First-principles data

compound & symmetry & case & theory & remark & result & measured \\
\hline
Pd3Na & I4/mmm, tetragonal & - & PBEsol & - & calculated E_gap 0.00 eV & - \\
NiTiGeSi & Pmn21, orthorhombic & - & PBE & doubtful: it includes the strain energy of another functional's geometry & formation enthalpy -0.39 eV/atom & - \\
ordered In0.2Ga0.8As & Imm2, orthorhombic & +2% (001) biaxial strain, out-of-plane dimension fixed & PBE & - & strain energy 7.381 meV/atom; half-trace of the in-plane stress tensor (compression negative) 2.389 GPa & - \\
chalcopyrite In0.5Ga0.5P & - & biaxial ε_∥ = +1.5%, (001) plane & HSE06@PBE & - & calculated direct gap E_g,dir 1.729 eV & unstrained In0.5Ga0.5P (alloy, F-43m): band gap = 1.9 eV (295 K) \\